First-principles data

PBE gives Al₃PAs₂ (space group No. 119) a volume per atom of 22.6 Å³/atom.
PBE gives YAl₂BN₄ (space group No. 156) a volume per atom of 11.2 Å³/atom.
MACE-MPA-0 (machine-learned potential) gives InGaAl₂N₄ (space group No. 111) (+4.5% isotropic strain within the (100) plane) a volume per atom of 12.4 Å³/atom.
PET-OMat-S (machine-learned potential) predicts that LaOs₃Pb₂ (space group No. 191) (pressurized to 3 GPa) has a volume per atom of 20.9 Å³/atom.
LDA gives Sn₃GeS₂Se₆ (space group No. 164) (+1.6% isotropic strain within the (0001) plane) a volume per atom of 23.1 Å³/atom.
PET-OMAD-S+D3(BJ) (machine-learned potential) predicts that W₃MoSe₈ (space group No. 25) (+4.5% isotropic strain within the (010) plane) has a volume per atom of 20.0 Å³/atom.
PBEsol predicts that ZrTaNbN₃ (space group No. 38) (under uniaxial strain of +0.75% in the [100] direction) has a volume per atom of 10.9 Å³/atom.
PBEsol gives InAlO₃ (space group No. 155) (under uniaxial strain of +2.25% in the [11̄00] direction) a volume per atom of 10.7 Å³/atom.
PBEsol gives Al₅InGa₂Sb₂As₆ (space group No. 6) a volume per atom of 25.0 Å³/atom.
rev-vdW-DF2 gives Mg₃GeO₄ (space group No. 8) (pressurized to 3 GPa) a volume per atom of 10.5 Å³/atom.
PET-MAD-S 1.6 (machine-learned potential) predicts that CsRbPb₂I₆ (space group No. 123) (pressurized to 6 GPa) has a volume per atom of 40.7 Å³/atom.
rigid-ion Morse (force field) predicts that Ba₂SnTiO₆ (space group No. 123) (+0.5% isotropic strain within the (110) plane) has a volume per atom of 13.5 Å³/atom.
vdW-DF predicts that HfTaC2 (space group P-4m2) (+1% biaxial strain in the (100) plane) has a volume per atom of 15.5 Å³/atom.
PBE predicts that TiW (space group No. 65) (-0.8% isotropic strain within the (010) plane) has a volume per atom of 16.0 Å³/atom.
PBE gives YAgTe₂ (space group No. 113) a volume per atom of 30.0 Å³/atom.
PBE predicts that Hg5S4Te (space group I-4m2) has a volume per atom of 28.9 Å³/atom.
PBEsol predicts that InGaAl₂Se₆ (space group No. 6) has a volume per atom of 25.8 Å³/atom.
MACE-MPA-0+D3(BJ) (machine-learned potential) predicts that TiSiC₂ (space group No. 156) has a volume per atom of 11.5 Å³/atom.
PBE predicts that HfWCN (space group P3m1) has a volume per atom of 11.3 Å³/atom.
LDA gives Sn₂SSe (space group No. 31) a volume per atom of 24.4 Å³/atom.
PET-OMat-S (machine-learned potential) gives zinc-blende AlP (space group F-43m) a volume per atom of 20.9 Å³/atom.
Experiment gives Cu (Fm-3m) a volume of 11.60 Å³/atom (diffraction). LDA gives fcc copper a volume per atom of 10.9 Å³/atom.
In the lab, Ni3Mn (Pm-3m) shows a volume of 11.60 Å³/atom (diffraction). PBEsol predicts that L12 Ni₃Mn (space group No. 221) has a volume per atom of 10.8 Å³/atom.
PBE predicts that LaNiGe (space group No. 14) has a volume per atom of 20.8 Å³/atom.
Measurements on Y2O3 (Ia-3) find a volume of 14.81 Å³/atom (diffraction). CHGNet 0.3.0 (machine-learned potential) gives A-type yttrium sesquioxide a volume per atom of 13.9 Å³/atom.
GFN1-xTB (tight binding) predicts that Al₂PAs (space group No. 115) has a volume per atom of 21.5 Å³/atom.
PBEsol predicts that CuZn₄As₃ (space group No. 187) has a volume per atom of 17.5 Å³/atom.
SevenNet-l3i5 (machine-learned potential) gives RuNbO₄ (space group No. 65) a volume per atom of 11.5 Å³/atom.
PBE predicts that Hf2SeSF4 (space group P4/mmm) has a volume per atom of 21.7 Å³/atom.
When AlSb (F-43m) is measured, the volume is 28.86 Å³/atom (diffraction). PBE gives aluminium antimonide (space group No. 216) a volume per atom of 30.1 Å³/atom.
Experiment gives unstrained CuInO2 (R-3m) a volume of 13.60 Å³/atom (diffraction). SevenNet-l3i5 (machine-learned potential) predicts that 3R-copper indium oxide (-1.6% isotropic strain within the (112̄0) plane) has a volume per atom of 14.0 Å³/atom.
In experiments on HfN (Fm-3m), the volume is 11.53 Å³/atom (diffraction). LDA predicts that rock-salt hafnium(III) nitride (space group No. 225) has a volume per atom of 11.1 Å³/atom.